First-principles data

When TlBiS (C2/m, No. 12) is calculated with rev-vdW-DF2, the computed band gap is 0.00 eV.

We ran CAM-B3LYP on RuO4 (C2/c) (+2% biaxial strain in the (001) plane) and found that its computed band gap is 6.93 eV.

When Ba2ZnO3 (Immm, No. 71) (+1% strain applied along the [100] axis) is calculated with evGW0@r2SCAN, the computed band gap is 2.10 eV.

When Cu2CdHfSe4 (I-42m) (+0.5% uniaxial strain along [001]) is calculated with DD-RSH-CAM, the computed band gap is 2.37 eV.

When TiV2CrN4 (Cmmm) is calculated with SOGGA (remark: doubtful), the computed band gap is 0.00 eV.

We ran GW (G0W0 from HSE06) on Cs2SnBrCl3I2 (Fmm2) and found that its computed band gap is 3.68 eV.

We ran PBEsol on Pb2FeTaO6 (Pmm2, No. 25) (-1% strain applied along the [001] axis) (remark: not the ground state) and found that its computed band gap is 0.00 eV.

We ran HSE06 on Ca2Au2AsSb (P3m1) (+3% biaxial strain in the (0001) plane, other dimensions held) and found that its computed band gap is 0.00 eV.

We ran DD-r2SCANH on Rb2CaBr2I2 (I4/mmm) (on the lattice of Rb2CaCl2I2) and found that its computed band gap is 6.57 eV.

We ran CAM-B3LYP on ordered Al0.625Ga0.375P0.5As0.5 (Cm, No. 8) and found that its computed band gap is 3.60 eV.

We ran HSE06 on CdHg2S2Se (Cmc21) (at 1.5 GPa) and found that its computed band gap is 0.87 eV.

In the lab, VO2 (phase not stated) shows a band gap of 0.6 eV (approximate value). When VO2 (Fm-3m) is calculated with LDA+U, the computed band gap is 0.00 eV.

When SrCuGa (P6_3/mmc, No. 194) is calculated with r2SCAN, the computed band gap is 0.00 eV.

When Rb2AgTlF6 (Fm-3m, No. 225) is calculated with M06-SX, the computed band gap is 2.36 eV.

When InGa2Al3P6 (P3m1, No. 156) is calculated with HSE06, the computed band gap is 1.99 eV.

We ran HSE06 on La2HfSn2 (Immm, No. 71) and found that its computed band gap is 0.00 eV.

When TaNbN2 (Pm) (Pm order with 42% unlike pairs) is calculated with HSE06, the computed band gap is 0.00 eV.

When ordered BaAl0.5Ga0.5SnH (P3m1, No. 156) (+1.5% strain applied along the [0001] axis) is calculated with PBEsol+D3(BJ), the computed band gap is 0.42 eV.

We ran optB88-vdW on Ni2Pd4Ge3 (Amm2, No. 38) (+2% biaxial strain parallel to (001)) and found that its computed band gap is 0.00 eV.

We ran r2SCAN on CdHfSiO5 (C2/c) and found that its computed band gap is 3.51 eV.

We ran PBEsol on CoIrSb2O8 (P-1, No. 2) (+0.75% biaxial strain parallel to (010)) and found that its computed band gap is 0.00 eV.

Experiment gives unstrained CdSnO3 (perovskite) a band gap of 3.0 eV. When CdSnO3 (R-3c, No. 167) (-1% biaxial strain parallel to (0001)) is calculated with PBEsol+D3(BJ), the computed band gap is 0.86 eV.

When BaIr2BAs (I4mm, No. 107) ([110]–[001] shear strain: +5.4%) is calculated with AM05, the computed band gap is 0.00 eV.

We ran WC on LaLuS3 (Pnma, No. 62) and found that its computed band gap is 2.11 eV.

We ran PBEsol on Sr2PtNiO6 (R-3, No. 148) (-1% biaxial strain parallel to (11-20)) and found that its computed band gap is 0.00 eV.

When PbZrO3 (R-3, No. 148) is calculated with r2SCAN, the computed band gap is 3.31 eV.

When CaZn3O4 (Cm) (P1 order with 46% unlike pairs) is calculated with HSE06 (remark: doubtful: a label or description may not fit the structure that was computed), the computed band gap is 3.12 eV.

We ran optB86b-vdW on MnFe3Co2Pt4 (Pmm2) and found that its computed band gap is 0.00 eV.

Experimentally, unstrained MnPd (P4/mmm) has a band gap of 0 eV (metallic, no gap). When CsCl-type MnPd (-2% biaxial strain parallel to (111)) is calculated with HSE06 (remark: not the ground state), the computed band gap is 0.00 eV.

When In4BNP4 (R3m) (-1.2% uniaxial strain along [0001]) is calculated with r2SCAN, the computed band gap is 0.00 eV.

When C9H6FNO3Te (P-1, No. 2) is calculated with HSE06+D3, the computed band gap is 2.58 eV.

When InGaS3 (P61) is measured, the band gap is 2.73 eV (imaging spectroscopic ellipsometry). When InGaS3 (Cmc21) is calculated with r2SCAN+D3(BJ), the computed band gap is 2.29 eV.